First-principles data

HSE06 hybrid DFT run on Y3Ta7O22 (P321) finished: high-frequency relative permittivity = 4.20, lowest zone-center optical phonon frequency = 40 1/cm, highest zone-centre vibrational frequency including the LO shift = 926 1/cm
r2SCAN meta-GGA run on bismuth scandium oxide (R-3) finished: high-frequency relative permittivity = 4.37, lowest zone-center optical phonon frequency = 106 1/cm, highest zone-centre vibrational frequency including the LO shift = 709 1/cm
r2SCAN meta-GGA run on Ca2FMgO5Ta (Pc) finished: high-frequency relative permittivity = 3.49, lowest zone-center optical phonon frequency = 88 1/cm, highest zone-centre vibrational frequency including the LO shift = 837 1/cm
HSE06 hybrid DFT run on lanthanum orthoarsenate (I4_1/amd) finished: high-frequency relative permittivity = 3.20, lowest zone-center optical phonon frequency = 100 1/cm, highest zone-centre vibrational frequency including the LO shift = 924 1/cm
r2SCAN meta-GGA run on LiCa3ErO5 (C2) finished: high-frequency relative permittivity = 3.55, lowest zone-center optical phonon frequency = 79 1/cm, highest zone-centre vibrational frequency including the LO shift = 594 1/cm
r²SCAN0 run on Ba35O36Zn (P3m1) finished: high-frequency relative permittivity = 3.70, lowest zone-center optical phonon frequency = 46 1/cm, highest zone-centre vibrational frequency including the LO shift = 516 1/cm
r2SCAN meta-GGA run on tribarium diarsenate (R-3m) finished: high-frequency relative permittivity = 3.29, lowest zone-center optical phonon frequency = 50 1/cm, highest zone-centre vibrational frequency including the LO shift = 890 1/cm
r2SCAN meta-GGA run on AlCaO5Ta (P2_1/c) finished: high-frequency relative permittivity = 3.66, lowest zone-center optical phonon frequency = 19 1/cm, highest zone-centre vibrational frequency including the LO shift = 943 1/cm
r2SCAN meta-GGA run on Y3BiO6 (R-3) finished: high-frequency relative permittivity = 4.41, lowest zone-center optical phonon frequency = 73 1/cm, highest zone-centre vibrational frequency including the LO shift = 622 1/cm
HSE06 hybrid DFT run on Ca5O12SrW2 (R3) finished: high-frequency relative permittivity = 3.68, lowest zone-center optical phonon frequency = 89 1/cm, highest zone-centre vibrational frequency including the LO shift = 839 1/cm
r2SCAN meta-GGA run on palmierite-type Ba3Nb2O8 (R-3m) finished: high-frequency relative permittivity = 3.56, lowest zone-center optical phonon frequency = -47 1/cm, highest zone-centre vibrational frequency including the LO shift = 873 1/cm
HSE06 hybrid DFT run on Nd2MgGeO6 (P21/c) finished: high-frequency relative permittivity = 3.99, lowest zone-center optical phonon frequency = 95 1/cm, highest zone-centre vibrational frequency including the LO shift = 712 1/cm
HSE06 hybrid DFT run on lutetium hafnate (Ama2) finished: high-frequency relative permittivity = 4.00, lowest zone-center optical phonon frequency = 55 1/cm, highest zone-centre vibrational frequency including the LO shift = 832 1/cm
HSEsol run on LaTaO4 (Pna21) finished: high-frequency relative permittivity = 4.44, lowest zone-center optical phonon frequency = 44 1/cm, highest zone-centre vibrational frequency including the LO shift = 909 1/cm, mean infrared-active phonon frequency = 128 1/cm; vs measured: LaTaO4 (monoclinic P21/c): electronic permittivity 4.63 (ceramic, 300 K, infrared reflectivity fit)
r2SCAN meta-GGA run on BaCaLi3N4P (P2_1) finished: high-frequency relative permittivity = 4.86, lowest zone-center optical phonon frequency = 76 1/cm, highest zone-centre vibrational frequency including the LO shift = 926 1/cm
HSE06, on the structure from r²SCAN run on pyrochlore gadolinium hafnate finished: high-frequency relative permittivity = 4.06